| crystal | symmetry | case | method | remark | result | lab value |
|---|---|---|---|---|---|---|
| Pd3Nb2S8 | P-3m1 | - | r2SCAN+D3(BJ) | doubtful | hole mass (harmonic mean over directions) 1.821 m_e | - |
| hafnium germanate | Cmmm | -2.4% biaxial strain in the (100) plane | HSE06 hybrid DFT | - | onset of strong absorption (10 per μm) 6.698 eV; reflectance at 589 nm 10.36 %; refractive index at 589 nm 1.949; extinction coefficient at 589 nm 0.000; refractive index at 193 nm 2.299; extinction coefficient at 193 nm 0.115 | - |
| C4H2N10O7 | Pc | at 1.5 GPa | rVV10 | - | lattice constant a 7.702 Å; lattice constant b 7.985 Å; lattice constant c 8.555 Å; density 2.171 g/cm³; mean distance to the nearest neighbour 1.247 Å; shortest distance from C to its first shell of neighbours 1.307 Å | C4H2N10O7 (Pc): a = 7.8 Å (single crystal, 173 K, single-crystal XRD, on the paper's own axes) |
| Ta-Co-Ti compound TaCo6Ti5 | Cmmm | - | PBEsol+SOC | - | density of states within about 0.4 eV of the Fermi level 1.221 states/eV per atom; largest spin moment on one atom 0.715 μB; largest orbital moment on one atom, in size 0.041 μB | - |
| Mg2Ge2P3As | Pm | -3% uniaxial strain along [001] | DFT (PBEsol) | - | calculated band gap 0.0 eV | - |
| K2TeCl4I2 | I4/mmm | - | DFT (PBEsol) | - | formation energy -1.2 eV per atom | - |
| strontium calcium titanium oxide SrCaTi4O10 | P1 | -2% biaxial strain in the (100) plane | DFT (PBEsol) | - | mean electron effective mass 1.13 electron masses | - |
| lutetium(III) sulfide | Pnma | - | CAM-B3LYP | - | onset of strong absorption (10 per μm) 5.268 eV; reflectance at 589 nm 17.86 %; refractive index at 589 nm 2.464; refractive index at 193 nm 3.211; extinction coefficient at 193 nm 0.620 | - |
| copper mercury aluminum selenide CuHg2AlSe4 | Cm | - | PET-OMAD-S (machine-learned potential) | without LO-TO splitting | highest zone-center phonon frequency 343 cm⁻¹ | - |
| Ta-V-Mo compound Ta3V2Mo4 | P-3m1 | - | MACE-MPA-0 (machine-learned potential) | without LO-TO splitting | highest zone-center phonon frequency 226 cm⁻¹ | - |
| Hf2Al2C3 | C2/m | - | MACE-MPA-0 (machine-learned potential) | - | volume 13 Å³ per atom | - |
| La2NiSb | Pnma | - | v2-sregTM | - | calculated band gap 0.0 eV | - |
| Ge6Si5C3 | Cm | - | HSE06 hybrid DFT | doubtful | calculated smallest direct gap 0.244 eV | - |
| BaSr2AlO4F | I4/mcm | -2.4% biaxial strain in the (110) plane | r2SCAN meta-GGA | - | mean electron effective mass 1.11 electron masses | - |
| yttrium nickel tin germanide Y2Ni3SnGe4 | P-4m2 | - | vdW-DF-cx | - | density of states within about 0.2 eV of the Fermi level 0.325 states/eV per atom | - |
| NbSi7C8 | P3m1 | - | DFT (PBEsol) | - | volume 11 Å³ per atom | - |
| yttrium indium titanium oxide YInTi2O7 | Imma | - | GW (G₀W₀@HSE06) | - | calculated smallest direct gap 3.250 eV | - |
| rubidium molybdenum bromide RbMoBr6 | R-3m | - | MACE-MPA-0 (machine-learned potential) | - | elastic constant C11 6.03 GPa; elastic constant C12 7.07 GPa; elastic constant C13 5.60 GPa; elastic constant C33 18.85 GPa; elastic constant C44 1.95 GPa | - |
| Ta-Ir-Rh-Co compound Ta4IrRhCo2 | Amm2 | - | DFT (PBEsol) | - | density 15.85 g/cm³; mean distance to the nearest neighbour 2.640 Å; lattice constant a 4.410 Å; lattice constant b 2.825 Å; lattice constant c 19.13 Å; mean distance from the Ta site to its first shell of neighbours 2.811 Å | - |
| OsS2Br12 | C2/m | - | r2SCAN+rVV10 | - | formation energy -0.4 eV per atom | - |
| Ca-Ag-Ga-Sn compound Ca2Ag2GaSn3 | Cm | at 0.5 GPa | SevenNet-l3i5 (machine-learned potential) | - | volume 24 Å³ per atom | - |
| Nb2MnIr2NiAl2 | P-4m2 | - | PET-OMat-S (machine-learned potential) | - | bulk modulus 205 GPa | - |
| K2NaAg3C6 | C2/m | - | GW (G₀W₀@HSE06) | - | calculated smallest direct gap 4.450 eV | - |
| Ti-Pt-Ni compound Ti2Pt3Ni3 | Pmmm | -1% uniaxial strain along [010] | EAM (force field) | - | volume 14 Å³ per atom | - |